According to GW (G₀W₀@PBE), calcite-type indium borate in R-3c has a calculated E_gap of 4.9 eV. Experiment gives InBO3 (R-3c) a band gap of 5.3 eV (calcite type, powder).
According to PW91, Sc2MnS4Cl2 in I4/mmm (+1.5% shear strain between [110] and [001]) (remark: doubtful: the average over energy may be far from the value at the Fermi level itself, and can even change the other way) has an electron spin polarization in an energy window around EF of 89.89 %.
According to SevenNet-0 (machine-learned potential), trigonal copper zinc oxide (CuZnO2) in P3m1 has a stiffness matrix element C44 of 21.86 GPa, a Hill-averaged Poisson ratio of 0.413, a polycrystalline longitudinal sound velocity of 5.264 km/s, a transverse elastic wave velocity in the polycrystal of 2.024 km/s and a Debye temperature ΘD from the average sound velocity of 298.0 K.
At the PBE+U level, cuprite cuprous oxide (at 2 GPa) shows a volume of 14 Å3/atom. In experiments on Cu2O (Pn-3m) at ambient pressure, the volume is 12.97 Å³/atom (diffraction).
At the non-SCC DFTB (tight binding) level, orthorhombic tridymite (silica) in C222_1 (+4.5% uniaxial strain along [010], other dimensions held) shows a strain energy per atom of 8.649 meV atom⁻¹ and an axial stress under uniaxial loading (tensile positive) of 4.678 GPa.
According to GFN1-xTB (tight binding), GaAl2P3 in P3m1 (-2.4% biaxial strain in the (0001) plane) has a strain energy per atom of 12.20 meV atom⁻¹ and an average in-plane stress (σxx + σyy)/2 (tensile > 0) of -3.988 GPa.
At the HSE06@PBE level, KLaHf2O6 in I-42m (+3% uniaxial strain along [001]) shows a calculated smallest valence-to-conduction band gap at the same k-point of 6.148 eV.
According to GGA-PBE, fluorite-type PtGa2 in Fm-3m (+0.8% biaxial strain in the (001) plane) has a mass density of 10.20 g/cm³, a mean nearest-neighbor separation of 2.606 Å, a minimum first-shell distance around Pt of 2.606 Å, a largest Pt–ligand distance in the first coordination shell of 2.606 Å and a perpendicular strain ε⊥ along the (001) normal of -1.206 %.
According to MACE-MPA-0 (machine-learned potential), tetragonal sodium silver oxide (NaAgO) in I4/mmm (started as I4/mmm) has a volume of 18 Å3/atom. Experiment gives it a volume of 17.43 Å³/atom (diffraction).
At the GFN1-xTB (tight binding) level, orthorhombic indium gallium phosphide (InGa2P3) in Imm2 (+2% biaxial strain in the (001) plane, other dimensions held) shows a strain energy per atom of 8.847 meV atom⁻¹ and an average in-plane stress (σxx + σyy)/2 (tensile > 0) of 2.896 GPa.
At the GGA-PBEsol level, cubic nickel palladium rhodium sulfide (NiPdRh4S8) in F-43m (-2.4% biaxial strain in the (001) plane) shows a near-Fermi-level density of states (DOS, window half-width ≈ 0.4 eV) of 0.592 states/eV per atom.
According to GGA-PBEsol, orthorhombic Fe2Ni intermetallic in Cmme has an E_f of 0.0 eV/atom.
At the PBE+D3(BJ) level, trigonal ordered In0.75Ga0.25Se in P3m1 (+0.5% uniaxial strain along [0001]) shows a volume of 28 Å3/atom.
According to GGA-PBE, monoclinic sodium scandium chloride (Na3ScCl6) in P2_1/c (-2.4% biaxial strain in the (001) plane, other dimensions held) has a mean nearest-neighbor separation of 2.573 Å, a minimum first-shell distance around Cl of 2.475 Å and a largest Cl–ligand distance in the first coordination shell of 3.038 Å.
At the GGA-PBEsol level, a sheet of In6TeS5 (-1.5% uniaxial strain along a shortest lattice vector) (remark: doubtful) shows an E_vac − E_CBM of 4.4 eV.
According to rVV10, monoclinic Sn4Ge2Se3Te3 in P2/m has an E_f of -0.3 eV/atom.
According to GGA-PBE, hexagonal TiSiC2 in P6_3mc (-3% biaxial strain in the (0001) plane) has a volume of 11 Å3/atom.
According to SCAN, rhombohedral SrAg4SbBi in R3m (remark: doubtful: it includes the strain energy of another functional's geometry) has an E_f of -0.3 eV/atom.
According to SCAN, trigonal Ga3In3N4As2 in P3m1 has a near-Fermi-level density of states (DOS, window half-width ≈ 0.4 eV) of 0.070 states/eV per atom.
According to r²SCAN, rhombohedral Co7Ti4Ge3Si3 in R3m (-1% biaxial strain in the (0001) plane) has a perpendicular strain ε⊥ along the (0001) normal of 0.582 %.
At the GGA-PBEsol level, monoclinic TaBiBa2O6 (-1% biaxial strain in the (100) plane) shows a strain energy per atom of 3.080 meV atom⁻¹ and an average in-plane stress (σxx + σyy)/2 (tensile > 0) of -2.981 GPa.
At the PET-OMat-S (machine-learned potential) level, AgTa2Sb3 in P-4m2 shows a volume of 21 Å3/atom.
According to GGA-PBE, orthorhombic ordered GeS0.5Se0.5 in Pmn2_1 (+1.2% shear strain between [100] and [001]) has a calculated smallest valence-to-conduction band gap at the same k-point of 1.156 eV. In experiments on unstrained GeS0.5Se0.5 (alloy, Pnma), the smallest direct gap is 1.38 eV (polarised absorption and photoreflectance).
At the GGA-PBEsol level, cubic LaTe (lanthanum monotelluride) in Fm-3m (on the lattice of LaSe) shows a near-Fermi-level density of states (DOS, window half-width ≈ 0.2 eV) of 0.548 states/eV per atom, a Fermi velocity averaged over the Fermi surface of 7.821 10⁵ m/s, a stiffness matrix element C11 of 334.9 GPa, a stiffness matrix element C12 of 24.72 GPa and a stiffness matrix element C44 of -1.15 GPa.
According to MACE-MPA-0 (machine-learned potential), trigonal cadmium mercury zinc sulfide (CdHgZn2S4) in P3m1 (-2% biaxial strain in the (0001) plane) has a volume of 23 Å3/atom.
According to GGA-PBE, trigonal ordered In0.75Al0.25N in P3m1 has an E_f of -0.2 eV/atom.
At the revPBE level, Pt3NiGe2Si2 in Pm (+2.4% uniaxial strain along [001]) shows a volume of 16 Å3/atom.
According to GGA-PBEsol, stannite-type silver zinc tin sulfide has a bulk modulus B of 66 GPa.
According to GGA-PBE, monoclinic Si2CO6 in C2 (-2% uniaxial strain along [010]) has a conduction-band effective mass of 0.53 m_0.
At the HSE06 level, a sheet of MnI2 (manganese(II) iodide) (on the lattice of MgI2) shows an E_vac − E_CBM of 3.2 eV.
According to GGA-PBE, chalcopyrite silver gallium sulfide (started as Cc) has a volume of 22 Å3/atom. When AgGaS2 (I-42d) is measured, the volume is 21.30 Å³/atom (diffraction).
According to GGA-PBEsol, ZrN in Fm-3m (on the lattice of TiN) has a bulk modulus B of 673 GPa. In the lab, unstrained ZrN (cubic rocksalt, Fm-3m) shows a bulk modulus of 249 GPa.